orthorhombic PbTi2SnO6 (#38), +1.2% biaxial strain parallel to (001) by DFT (PBEsol) => theoretical band gap 1.15 eV
orthorhombic AlB2As2Sb (#44) by DFT (PBEsol) => energy of formation 0.16 eV per atom
orthorhombic PbZn3SeTe3 (#25) by HSE06 hybrid DFT => volume 31.4 Å³ per atom
monoclinic PtRhCu10 (#12) by SevenNet-l3i5 (machine-learned potential) => volume 12.4 Å³ per atom
orthorhombic Sn3SiGe4 (#38) by TM => volume 26.3 Å³ per atom
trigonal TaPt2S3Se3 (#156) by rVV10 => lowest optical phonon at the zone centre (negative if imaginary) 22.53 cm⁻¹
monoclinic CdZn2HgSe3Te (#8) by WC => energy of mixing from CdZn3Se3Te and CdHg3Se3Te in the Cm structure 2.891 meV/atom
orthorhombic TaVB4 (#71) by PBEsol+DMFT => theoretical band gap 0.00 eV
CoAu2CuSn2 (Immm), +1.5% uniaxial strain along [100] by HSE06 hybrid DFT (remark: not the ground state) => density of states within about 0.2 eV of the Fermi level 0.314 states/eV per atom, spin polarisation near the Fermi level -15.69 %, largest spin moment on one atom 2.046 μB
LaAgAu3 (Imm2) by HSE06 hybrid DFT (remark: doubtful: the cell and its end members may not have kept one structure) => energy of mixing from LaAu4 and LaAg4 in the I4/mmm structure -23.43 meV/atom
Ba2ZrTaO6 (Fm-3m) by DFT-LDA => density of states within about 0.2 eV of the Fermi level 0.182 states/eV per atom
rhombohedral AlB4P5 (#160) by HISS (remark: doubtful) => theoretical band gap 0.67 eV
rhombohedral Zn2STe (#160) by r2SCAN meta-GGA => energy of formation -0.70 eV per atom
MnTiF6 (Fm-3m), +2% uniaxial strain along [111] by LAK => net moment 0.62 μB per atom
monoclinic YSeO3F (#11), ε_[100] = -1.5%, uniaxial by r2SCAN meta-GGA (remark: without LO-TO splitting) => top optical phonon 867 cm⁻¹
trigonal NbV2SiC4 (#156) by DFT (PBEsol) (remark: without LO-TO splitting) => top optical phonon 740 cm⁻¹
Zr2TaCN (C2) by DFT (PBEsol) => elastic Debye temperature 525.9 K
VMo3 (Immm) by PET-MAD-S 1.6 (machine-learned potential) => bulk modulus 186 GPa
ZrTaMo2 (Fm-3m) by TM => density of states within about 0.2 eV of the Fermi level 1.179 states/eV per atom, mean Fermi velocity 5.057 10⁵ m/s
trigonal NaRhTe2 (#164) by revM06 => theoretical smallest direct gap 2.570 eV
orthorhombic Cu2SiS3 (#44) by DFT (PBEsol) => volume 17.1 Å³ per atom
monoclinic La3As2Se (#12) by r2SCAN meta-GGA => lattice constant a 7.546 Å, lattice constant b 13.10 Å, lattice constant c 4.360 Å, density 6.093 g/cm³, mean distance to the nearest neighbour 3.059 Å, mean distance from As to its 6 nearest neighbours 3.069 Å
Ag2HgSnS3Se (Cm) by PET-OMAD-S+D3(BJ) (machine-learned potential) (remark: without LO-TO splitting) => top optical phonon 337 cm⁻¹
As5P3 (P3m1), +2% uniaxial strain along [11-20] by vdW-DF-cx => volume 22.7 Å³ per atom
AgBr (P42/mnm) by PET-MAD-S 1.6 (machine-learned potential) (remark: doubtful: it relaxed to a cell whose proportions differ from the given one's by over 8%) => volume 30.2 Å³ per atom [measured: AgBr (Fm-3m): volume 24.04 Å³/atom (diffraction)]
orthorhombic Pb2Se3S (#42) by r2SCAN meta-GGA => highest zone-centre vibration of the computed cell 370.2 cm⁻¹
SrMgO2 (P3121) by MACE-MPA-0 (machine-learned potential) => energy of formation -2.74 eV per atom
orthorhombic As2Te2Se (#71) by r2SCAN+SOC => density of states within about 0.2 eV of the Fermi level 0.452 states/eV per atom
rhombohedral SrCaTe2 (#166) by HSE06 hybrid DFT => theoretical smallest direct gap 3.385 eV
tetragonal In4PAsSb2 (#82) by PET-MAD-S 1.6 (machine-learned potential) => elastic constant C44 31.99 GPa, Poisson's ratio (Hill average) 0.300, Vickers hardness (empirical estimate) 3.539 GPa, longitudinal speed of sound in a polycrystal 3.877 km/s, transverse speed of sound in a polycrystal 2.071 km/s, elastic Debye temperature 219.9 K
hexagonal Ca2AuCuP2 (#187), -1% biaxial strain parallel to (10-10) by SevenNet-0 (machine-learned potential) => volume 19.8 Å³ per atom
rhombohedral TlScF6 (#148), ε = +3.6% along [0001], all other strain components zero by r2SCAN meta-GGA => mean distance to the nearest neighbour 2.043 Å, shortest distance from F to its first shell of neighbours 2.024 Å, longest distance from F to its first shell of neighbours 2.171 Å